Calculated properties

Task: estimate the OFR2 result for trigonal Ga<sub>2</sub>NP (P3m1) (remark: doubtful: the average over energy may be far from the value at the Fermi level itself, and can even change the other way).
Answer: density of electronic states g(E) within roughly 0.2 eV on either side of the Fermi level 0.081 states/eV per atom

Q: What does rSCAN give for trigonal GaZn<sub>2</sub> (P-3m1) (remark: doubtful: the k-mesh, or the interpolation on it, may be too coarse)?
A: The density of electronic states g(E) within roughly 0.2 eV on either side of the Fermi level is 0.243 states/eV per atom.

Q: What does HSE06 give for hexagonal PdAu<sub>3</sub> (P6<sub>3</sub>/mmc)?
A: The density of electronic states g(E) within roughly 0.2 eV on either side of the Fermi level is 0.259 states/eV per atom.

Task: estimate the TM result for orthorhombic MoCr<sub>2</sub>Nb<sub>2</sub>Ta (Cmmm).
Answer: density of electronic states g(E) within roughly 0.2 eV on either side of the Fermi level 0.796 states/eV per atom

Q: What does LDA give for Fe3Si (Fm-3m)?
A: The density of electronic states g(E) within roughly 0.2 eV on either side of the Fermi level is 1.069 states/eV per atom, the average Fermi velocity is 1.626 10⁵ m/s, the spin polarization near the Fermi level is 47.73 % and the largest atomic spin magnetic moment is 2.283 μB.
When it is measured, the ordered moment is 2.4 μB (for Fe).

Task: estimate the HSE06 result for tetragonal Al<sub>5</sub>NbTaTi (P4/mmm).
Answer: density of electronic states g(E) within roughly 0.2 eV on either side of the Fermi level 0.221 states/eV per atom, G<sub>Hill</sub> 84.04 GPa, modulus of elasticity (Hill average) 208.5 GPa, elastic stiffness c11 207.4 GPa, elastic stiffness c12 141.8 GPa and elastic stiffness c13 65.70 GPa

Task: estimate the BEEF-vdW result for tetragonal Ni<sub>5</sub>GeAs (P4/mmm).
Answer: density of electronic states g(E) within roughly 0.2 eV on either side of the Fermi level 0.637 states/eV per atom

Q: What does LAK give for tetragonal Rh<sub>4</sub>Cr (I4/mmm)?
A: The density of electronic states g(E) within roughly 0.2 eV on either side of the Fermi level is 1.209 states/eV per atom.

Task: estimate the AM05 result for PdNiSn (P42/mmc).
Answer: density of electronic states g(E) within roughly 0.2 eV on either side of the Fermi level 0.555 states/eV per atom

Task: estimate the HSE12s+SOC result for cubic AgPtTi<sub>6</sub> (Pm-3) (remark: doubtful: the average over energy may be far from the value at the Fermi level itself, and can even change the other way).
Answer: density of electronic states g(E) within roughly 0.2 eV on either side of the Fermi level 0.763 states/eV per atom

Task: estimate the PBEsol result for monoclinic AlAg (Pm).
Answer: density of electronic states g(E) within roughly 0.2 eV on either side of the Fermi level 0.281 states/eV per atom

Q: What does HSE06 give for orthorhombic SnZn<sub>2</sub>BaGe (Imm2)?
A: The density of electronic states g(E) within roughly 0.2 eV on either side of the Fermi level is 0.215 states/eV per atom.